DFT results

Ba6Cr2W3O18 (R-3m, rhombohedral) by PBE+U -> unit-cell edge length a 5.761 Å, unit-cell edge length c 42.41 Å
Tl2NiGaF7 (Imma, orthorhombic) by PBE+U -> ΔHf -2.47 eV atom⁻¹
ScNbO4 (P-4m2, tetragonal) by DFT (PBE) -> theoretical band gap 1.80 eV; vs experimental value: ScNbO4 (P2/c): optical gap = 4.8 eV (from a fit with excitons, not a Tauc plot, at room temperature, by diffuse reflectance, on a powder)
MnFe2Co (R-3m), +1% uniaxial strain along [11-20] by DFT (PBE) (remark: doubtful) -> DOS near EF (about ±0.2 eV) 1.328 states/eV per atom, ⟨vF⟩ 2.804 10⁵ m/s, DOS spin polarization near EF -12.18 %, highest spin moment of any atom 1.876 μB, E(ε) − E(0) 0.636 meV per atom, applied uniaxial stress (σ > 0 for tension) 1.959 GPa
Cd4SeTe3 (R-3m, rhombohedral) by DFT (PBEsol) -> volume 26.0 Å³/atom
InAlSeTe (P3m1, trigonal), +0.8% biaxial strain parallel to (0001) by rev-vdW-DF2 -> volume 30.8 Å³/atom
PtCoB2 (Pmn21, orthorhombic) by WC -> DOS near EF (about ±0.2 eV) 0.406 states/eV per atom
L12 ScIr3 by DFT (r2SCAN) -> bulk modulus K 265 GPa
BaMgPCl (P4/nmm, tetragonal) by RPBE -> DOS near EF (about ±0.2 eV) 0.113 states/eV per atom
NdNi2GeC (Cmcm, orthorhombic) by DFT (PBE) -> unit-cell edge length a 3.882 Å, b-axis length 11.03 Å, unit-cell edge length c 6.884 Å
AuSn2Sb2 (Aea2, orthorhombic), +2% biaxial strain parallel to (001) by DFT (r2SCAN) (remark: doubtful: it relaxed to a cell whose proportions differ from the given one's by over 8%) -> DOS near EF (about ±0.2 eV) 0.427 states/eV per atom, ⟨σ∥⟩ (tension positive) 2.170 GPa
TaCo3 (R-3m, rhombohedral) by DFT (PBEsol) -> DOS near EF (about ±0.4 eV) 1.133 states/eV per atom